DFT results

formula; symmetry; system; method; remark; result; measured
In2CaGe; Fm-3m, cubic; -; HSEsol; -; average volume per atom 24.9 Å3/atom; -
NpS; Fm-3m; +2.4% biaxial strain in the (001) plane; HSE12s; doubtful: the cells may be in different spin or electronic states, so their differences needn't come from the stated change; average volume per atom 22.6 Å3/atom; -
C2HgN2O2; Cmce, orthorhombic; P = 1.5 GPa; HSE06+D3; -; calculated VBM–CBM gap 5.02 eV; C2HgN2O2 (Cmce) at ambient pressure: optical gap 4.4 eV (optical measurement)
Fe2Ga; P-3m1, trigonal; -; PET-OMat-S (machine-learned potential); -; average volume per atom 12.5 Å3/atom; -
Sr3ScPt4; P4/mmm, tetragonal; -; r2SCAN; -; K0 73 GPa; -
C5H8Te3; C2/c; at 2 GPa; PET-MAD-S 1.6+D3(BJ) (machine-learned potential); -; average volume per atom 13.1 Å3/atom; -
Ba2GaVO6; Fm-3m, cubic; -; PBEsol; doubtful; directional harmonic mean hole mass ⟨1/mh*⟩⁻¹ 1.330 mₑ; -
RuWMoO8; Cm; +1.5% biaxial strain in the (100) plane; MACE-MPA-0 (machine-learned potential); -; average volume per atom 14.2 Å3/atom; -
C10H6Se2; P-1, triclinic; P = 0.5 GPa; HSE06+D3; -; average volume per atom 11.7 Å3/atom; C10H6Se2 (P-1) at ambient pressure: volume 12.25 Å³/atom (298 K, diffraction)
HfZrCu2Ga2; P-6m2, hexagonal; uniaxially strained by +1% along [0001]; LDA; -; average volume per atom 15.5 Å3/atom; -
HfZrSi4C6; Cm, monoclinic; under biaxial strain of +2% in the (001) plane; PBEsol; -; average volume per atom 12.2 Å3/atom; -
Mo2WIn3O12; C2/m, monoclinic; -; LDA; doubtful: it includes the strain energy of another functional's geometry; ΔHf -2.11 eV/atom; -
Zr2CoPtCu2Al2; P-4m2, tetragonal; -; HISS; -; average volume per atom 15.0 Å3/atom; -
Ba2ZnSeO6; Fm-3m; -; HSE06; -; calculated Eg (direct) 1.415 eV; -
MgNiGa; I4mm, tetragonal; -; PBEsol; without LO-TO splitting; maximum zone-center phonon frequency (no LO-TO splitting) 304 cm-1; -
Rb2Li2ZrSe4; C222, orthorhombic; lattice parameters set to Rb2Li2ZrTe4 values; PBEsol; -; "⟨dNN⟩ 2.839 Å; average distance from the Se site to its 3 nearest neighbors 2.662 Å"; -
RuNiCu; Imm2, orthorhombic; P = 7.5 GPa; LDA; -; average volume per atom 11.2 Å3/atom; -
C12H10Cl2HgN2O4; P-1; at 1 GPa; HSE06+D3(BJ); -; calculated VBM–CBM gap 3.23 eV; -
SNF3; Pnma; -; r2SCAN+D3(BJ); -; average volume per atom 14.2 Å3/atom; -
Br; Cmce; at 1 GPa; HSE06+D3; -; calculated VBM–CBM gap 2.82 eV; -
Mn6Bi2P; P-62m, hexagonal; without spin polarization; optB88-vdW; doubtful: it includes the strain energy of another functional's geometry; ΔE vs. FM start 511.0 meV per Mn atom; -
InYPd5AsP; P4mm, tetragonal; -; MACE-MPA-0 (machine-learned potential); -; "modulus of rigidity (Hill average) 27.78 GPa; Young's modulus E in the Hill approximation 76.86 GPa; second-order elastic constant C11 153.9 GPa; second-order elastic constant C12 72.28 GPa; second-order elastic constant C13 99.29 GPa; second-order elastic constant C33 139.0 GPa"; -
NbVSe5; P4/nmm, tetragonal; -; LDA; -; calculated VBM–CBM gap 0.00 eV; -
Cr6PdGa; Pm-3; -; MS-B86bl; -; ΔHf 0.19 eV/atom; -
PtPdSi2; P21/m, monoclinic; -; r2SCAN; -; ΔHf -0.62 eV/atom; -
TiAu2Ag6; C2/m, monoclinic; -; MACE-MPA-0 (machine-learned potential); -; average volume per atom 17.8 Å3/atom; -
Nb8Re; I4/mmm, tetragonal; -; PBEsol; -; K0 201 GPa; -
Cu4Al2InBS8; C2, monoclinic; -; TM; -; average electron effective mass 0.23 mₑ; -
Li7Ga; P-1, triclinic; -; HSE06; -; average volume per atom 17.8 Å3/atom; -
NbNi3; P63/mmc, hexagonal; -; OFR2; doubtful: it includes the strain energy of another functional's geometry; ΔHf -0.30 eV/atom; NbNi3 (Pmmn): formation enthalpy -127.2 kJ/mol (powder, calorimetry)
Ba3PbW2O6F8; P1; -; PET-OMat-S (machine-learned potential); -; average volume per atom 16.5 Å3/atom; -
Cu2GeS2Te; Imm2, orthorhombic; -; PBE0; -; calculated VBM–CBM gap 1.73 eV; -